Calculated properties

monoclinic CsKC8N6 in #8
functional: TPSSh
theoretical band gap: 4.8 eV

VWIrNi in Pmmm
functional: HSE12
theoretical band gap: 0.0 eV

AgGaPH in P3m1, on the lattice of KGaPH
functional: evGW@r²SCAN
theoretical band gap: 1.5 eV

alpha-MgCl2 in R-3m, +5.4% shear strain between [1-100] and [11-20]
functional: HSE06+D3
theoretical band gap: 7.0 eV
experiment: unstrained MgCl2 (R-3m): band gap 9.2 eV

NaRhTe2 in R-3m
functional: PBEsol
theoretical band gap: 0.2 eV

monoclinic gadolinium pyrosilicate in #12, pressurized to 5 GPa
functional: BEEF-vdW
theoretical band gap: 3.4 eV

rhombohedral CsCa2InCl6 in #146
functional: HSE06
theoretical band gap: 4.9 eV

AgAuZnSiSe4 in I-4
functional: HISS+SOC
theoretical band gap: 1.4 eV

rhombohedral Al5N2P2Sb in #160
functional: HSE06
theoretical band gap: 0.0 eV

1T-TaSe2 in P-3m1, +2% uniaxial strain along [1-100]
functional: r²SCAN+D3(BJ)
theoretical band gap: 0.0 eV
experiment: unstrained TaSe2 (phase not stated): band gap 0 eV (a metal, no gap)

tetragonal LaVO4 in I41/amd
functional: HSE03
theoretical band gap: 4.3 eV
experiment: LaVO4 (P21/c): optical gap 3.4 eV (roughly, from a Tauc plot that assumes an indirect gap, at room temperature, by diffuse reflectance, on a polycrystal)

Sn5Pb2Si3 in R3m, on the lattice of Sn5Ge2Si3
functional: r2SCAN
theoretical band gap: 0.0 eV

trigonal AlB2P3 in #156
functional: HISS
theoretical band gap: 1.2 eV

rhombohedral Sr3Cu2AgAs3 in #155
functional: PBEsol
theoretical band gap: 0.0 eV

InB3As4 in Cm
functional: r2SCAN
theoretical band gap: 0.0 eV

trigonal La3LuO6 in #156, uniaxial [0001] strain of +1.2%
functional: r2SCAN
theoretical band gap: 4.2 eV

tetragonal GeSi2 in #119, -3% isotropic strain within the (001) plane
functional: HSE06
theoretical band gap: 0.8 eV

cubic Pd7Cd in #225, uniaxial [110] strain of -2.4%
functional: PBEsol
theoretical band gap: 0.0 eV

monoclinic CsRb3Pb4Br12 in #6
functional: r²SCAN-L
theoretical band gap: 3.1 eV

tetragonal K4GaBr5 in #79, +3% isotropic strain within the (001) plane
functional: HSE06
theoretical band gap: 4.5 eV

tetragonal Rb5AuO2Te in #123, with the lattice vectors of Rb5AgO2Te
functional: HISS
theoretical band gap: 2.8 eV

Ca6S5Se in C2/m, -2% uniaxial strain along [100]
functional: LDA (VWN)
theoretical band gap: 2.0 eV

titanium dioxide-II in #60, (001) biaxial strain, ε∥ = -1.5%, ε⊥ = 0
functional: LDA
theoretical band gap: 2.7 eV
experiment: TiO2 (Pbcn): optical gap 3.18 eV (nanostructure, roughly, taken as an indirect gap, at an unstated temperature, by EELS and diffuse reflectance, on a nanocrystalline powder)

tetragonal MnAg2 in #129
functional: OFR2
remark: not the ground state
theoretical band gap: 0.0 eV